{"formula": "tetragonal Ca2ZnN2", "sg": "I4/mmm", "xc": "PET-OMAD-S (machine-learned potential)", "remark": "without LO-TO splitting", "highest Γ-point phonon frequency [cm⁻¹]": 671}
{"formula": "löllingite-type ruthenium diarsenide", "case": "under 2 GPa", "xc": "PBEsol", "remark": "without LO-TO splitting", "highest Γ-point phonon frequency [cm⁻¹]": 311}
{"formula": "CsCl-type ruthenium aluminide", "case": "under 2.5 GPa", "xc": "PBE", "remark": "without LO-TO splitting", "highest Γ-point phonon frequency [cm⁻¹]": 317}
{"formula": "2H-SnS2", "sg": "P-3m1", "case": "at 1.5 GPa", "lab value": "SnS2 (P-3m1) at ambient pressure: highest zone-centre phonon = 339 cm⁻¹ (single crystal, room-temperature far-infrared reflectivity)", "xc": "PET-OMat-S+D3(BJ) (machine-learned potential)", "remark": "without LO-TO splitting", "highest Γ-point phonon frequency [cm⁻¹]": 336}
{"formula": "SnSiO4", "sg": "I-4", "xc": "PBEsol", "remark": "without LO-TO splitting", "highest Γ-point phonon frequency [cm⁻¹]": 938}
{"formula": "quartz (silica)", "sg": "P3121", "case": "(0001) in-plane biaxial strain of -1.2%", "lab value": "unstrained SiO2 (P3221): highest zone-centre phonon = 1157 cm⁻¹ (1.5 K, infrared reflectivity fit)", "xc": "PBEsol", "remark": "without LO-TO splitting", "highest Γ-point phonon frequency [cm⁻¹]": 1137}
{"formula": "CuPt-ordered InGaAs2", "sg": "R3m", "xc": "PBEsol", "remark": "without LO-TO splitting", "highest Γ-point phonon frequency [cm⁻¹]": 245}
{"formula": "sulvanite Cu3NbTe4", "xc": "PBEsol", "remark": "without LO-TO splitting", "highest Γ-point phonon frequency [cm⁻¹]": 261}
{"formula": "PdPtGe", "sg": "I-4m2", "xc": "r²SCAN", "remark": "without LO-TO splitting", "highest Γ-point phonon frequency [cm⁻¹]": 223}
{"formula": "rock-salt lead selenide", "sg": "Fm-3m", "case": "under 8 GPa", "lab value": "PbSe (Fm-3m) at ambient pressure: zone-centre TO phonon = 44 cm⁻¹ (300 K)", "xc": "PBE", "remark": "without LO-TO splitting", "highest Γ-point phonon frequency [cm⁻¹]": 90}
{"formula": "cubic LiIrGa2", "sg": "Fm-3m", "xc": "PBEsol", "remark": "without LO-TO splitting", "highest Γ-point phonon frequency [cm⁻¹]": 384}
{"formula": "tetragonal Zn3STe2", "sg": "I-4m2", "xc": "PET-OMAD-S (machine-learned potential)", "remark": "without LO-TO splitting", "highest Γ-point phonon frequency [cm⁻¹]": 265}
{"formula": "trigonal Pb2CdTe3", "sg": "P-3m1", "xc": "PET-OMat-S (machine-learned potential)", "remark": "without LO-TO splitting", "highest Γ-point phonon frequency [cm⁻¹]": 111}
{"formula": "tetragonal perovskite lead titanate", "case": "under 4 GPa", "lab value": "PbTiO3 (tetragonal perovskite, P4mm) at ambient pressure: highest zone-centre phonon = 626.8 cm⁻¹ (ceramic, 300 K, unpolarised Raman)", "xc": "PBEsol", "remark": "without LO-TO splitting", "highest Γ-point phonon frequency [cm⁻¹]": 602}
{"formula": "half-Heusler TiNiGe", "sg": "F-43m", "case": "under 6 GPa", "xc": "PBEsol", "remark": "without LO-TO splitting", "highest Γ-point phonon frequency [cm⁻¹]": 306}
{"formula": "chalcopyrite AgAlSe2", "sg": "I-42d", "xc": "PBEsol", "remark": "without LO-TO splitting", "highest Γ-point phonon frequency [cm⁻¹]": 353}